Computed values

TiNb₄C₂N₃ (space group No. 166), at a pressure of 7.5 GPa | GGA-PBE | volume 11 Å³/atom
InAg₇O₄ (space group No. 12) | GGA-PBE | volume 19 Å³/atom
ordered Mg₀.₅Zn₀.₅O (space group No. 123), uniaxial strain ε = -2.4% along [110] | rigid-ion Morse (force field) | volume 9 Å³/atom
InGa2P2Sb (space group I-4m2) | r²SCAN | volume 25 Å³/atom
Co2FeGa (space group Fm-3m) | LDA | volume 11 Å³/atom; vs experiment: volume 11.80 Å³/atom (diffraction)
ReMoO₅ (space group No. 9), at a pressure of 2 GPa | GGA-PBE | volume 12 Å³/atom
Al₅BP₆ (space group No. 156) | MACE-MPA-0 (machine-learned potential) | volume 19 Å³/atom
2H-SiC (space group P63mc), started as wurtzite | GFN1-xTB (tight binding) | volume 11 Å³/atom; vs experiment: volume 10.34 Å³/atom (diffraction)
Zr3Mn3Bi2 (space group R32) | SevenNet-0 (machine-learned potential) | volume 20 Å³/atom
FeB (space group No. 63) | GGA-PBEsol | volume 8 Å³/atom; vs experiment: FeB (Pnma): volume 8.23 Å³/atom (300 K, diffraction)
ordered AlAs₀.₅P₀.₅ (space group No. 166) | MACE-MPA-0 (machine-learned potential) | volume 17 Å³/atom
ScNbO₄ (space group No. 115), at a pressure of 9 GPa | GGA-PBEsol | volume 10 Å³/atom
Na₉Ga₄ (space group No. 63), at a pressure of 3 GPa | GGA-PBEsol | volume 22 Å³/atom
Ta₂TiVC₄ (space group No. 10), under biaxial strain of +3% in the (001) plane | MACE-MPA-0 (machine-learned potential) | volume 11 Å³/atom
ordered MoGe₀.₅Si₁.₅ (space group No. 38), uniaxial strain ε = -0.8% along [100] | SevenNet-0 (machine-learned potential) | volume 14 Å³/atom
AgCuNiBi (space group F-43m) | PET-OMat-S (machine-learned potential) | volume 17 Å³/atom